Calculated properties

Within r²SCAN, GaBAl4N6 (space group Cm) (remark: doubtful: it includes the strain energy of another functional's geometry) is found to have an energy of mixing from GaAl2N3 and BAl2N3 in the Cm structure of 59.06 meV/atom. Within GGA-PBEsol, the RuCuAl4 (101) surface (space group No. 123) (film thickness 13.4 Å) is found to have a mean distance to the nearest neighbour of 2.470 Å, a distance between the film's outermost nuclei of 11.36 Å and a shortest distance between two atoms of 2.407 Å. Zr6MnTe2 (space group No. 189) was studied in r²SCAN, where its density of states within about 0.4 eV of the Fermi level equals 0.675 states/eV per atom, its spin polarisation near the Fermi level equals -11.18 % and its largest spin moment on one atom equals 2.787 μB. Within SevenNet-l3i5 (machine-learned potential), neutral F in an interstitial position in InAlO3 (space group No. 161) (relative to the pure elements, supercell of 40 atoms) is found to have a defect formation energy of 0.88 eV. An Ag dopant on a Cd site in wurtzite CdO (space group No. 186) (12.5% Ag doping, -1% biaxial strain in the (0001) plane) was studied in r²SCAN, where its calculated gap between filled and empty levels equals 0.000 eV. MgCdIn4S8 (space group No. 216) was studied in GGA-PBE, where its volume equals 23.5 Å³/atom. Within GFN1-xTB (tight binding), SiGe3 (space group No. 63) is found to have a calculated band gap of 0.20 eV. The (100) surface of MnP-type PdSi (space group Pnma) (11.1 Å film) was studied in GGA-PBEsol, where its density of states within about 0.2 eV of the Fermi level equals 0.363 states/eV per atom. Within rigid-ion Morse (force field), the (10-10) surface of wurtzite ZnO (space group P63mc) (8.4 Å film) is found to have a surface energy of 1.22 J/m2. BSb (space group No. 216) was studied in PET-OMAD-S (machine-learned potential), where its bulk modulus equals 99 GPa. Experimentally, GaP (F-43m) has a surface energy of 0.94 J/m² ((110) face, fracture energy, fracture experiments). Within rSCAN, the GaP (0001) surface (space group No. 166) (film thickness 6.4 Å) (remark: doubtful: it includes the strain energy of another functional's geometry) is found to have a surface energy of 0.84 J/m2. Experimentally, RuSb2 (Pnnm) has a = 5.951, b = 6.674, c = 3.179 Å (X-ray diffraction, on the paper's own axes). marcasite-type RuSb2 (space group Pnnm) (under -2.4% of biaxial strain in the (001) plane) was studied in GGA-PBE, where its lattice constant a equals 5.874 Å, its lattice constant b equals 6.581 Å and its lattice constant c equals 3.273 Å. Within HSE, the ScAlSb2 (11-20) surface (space group No. 160) (film thickness 4.5 Å) (remark: doubtful: the cells may differ in a second way, such as a distortion that only some of them made, so their differences needn't come from the stated change) is found to have an ionization energy of 5.31 eV. Within GGA-PBEsol, the PtNiGeSi (100) surface (space group No. 31) (film thickness 7.0 Å) is found to have a mean distance to the nearest neighbour of 2.329 Å, a distance between the film's outermost nuclei of 5.583 Å and a shortest distance between two atoms of 2.224 Å. Within r²SCAN, Cl substituting for Te (next to 2 Hf and 1 Sn) in HfSnTe4 (space group Imma) (6.25% Cl) is found to have a lattice constant a of 7.939 Å, a lattice constant b of 8.303 Å, a lattice constant c of 12.23 Å, a mean distance from the doped site to its 3 nearest neighbours of 2.906 Å and a change in volume per atom of 0.559 %. A neutral vacancy on the O sublattice (site 1 of 4) in BaSrTi2O6 (space group No. 99) (relative to the pure elements, supercell of 30 atoms) was studied in GGA-PBEsol, where its defect formation energy equals 5.34 eV. Within MACE-MPA-0 (machine-learned potential), InAl2GaO6 (space group No. 146) is found to have a volume of 10.0 Å³/atom. Within PET-OMat-S (machine-learned potential), Ru2RhCo2 (space group No. 160) is found to have a volume of 12.8 Å³/atom. A 2D slab of LuLaTe6 (space group No. 38) (layer count 2) was studied in optB88-vdW, where its work function equals 5.14 eV. A 2D slab of Mo4S5SeTe2 (space group No. 8) (layer count 2) was studied in r2SCAN+D3(BJ) (remark: doubtful), where its electron affinity equals 3.73 eV. A neutral vacancy on the Si sublattice (14-fold site) in HfTiSi4 (space group No. 22) (36-atom supercell) was studied in GGA-PBE, where its density of states within about 0.4 eV of the Fermi level equals 0.414 states/eV per atom. the GeSiN2O (010) surface (space group No. 9) (film thickness 5.7 Å) was studied in GGA-PBEsol, where its ionization energy equals 6.40 eV. Within GGA-PBE, the GeSiO4 (100) surface (space group No. 4) (film thickness 4.4 Å) is found to have an ionization energy of 8.34 eV. Within r2SCAN+D3(BJ), a 2D slab of HfTaTe4 (space group No. 10) (layer count 2) is found to have a density of states within about 0.2 eV of the Fermi level of 0.475 states/eV per atom.